Calculated properties

Task: estimate the rigid-ion Morse (force field) result for Si3GeO8 (space group P1) (remark: doubtful).
Answer: highest Gamma-point phonon wavenumber of the calculated cell 1072 1/cm

Q: What does r2SCAN-L give for CeCuGe (space group P6_3/mmc) ((0001) in-plane biaxial strain of +1.6%, no out-of-plane cell relaxation)?
A: The density of states within about 0.2 eV of the Fermi energy is 0.827 states/eV per atom, the DOS spin polarization near EF is 85.95 % and the largest on-site spin moment is 0.898 μ_B.
As measured, unstrained CeCuGe (P63/mmc) has an ordered moment of 1.11 μB (for Ce, 1.5 K, neutron powder diffraction).

Q: What does LDA give for TiP-type zirconium monoarsenide (space group P6_3/mmc) (under 10 GPa)?
A: The density of states within about 0.2 eV of the Fermi energy is 0.265 states/eV per atom.

Q: What does r2SCAN give for Na2LiN9 (space group C2/m)?
A: The ε∞ (isotropic average) is 2.448 and the direction-averaged n(0) is 1.565.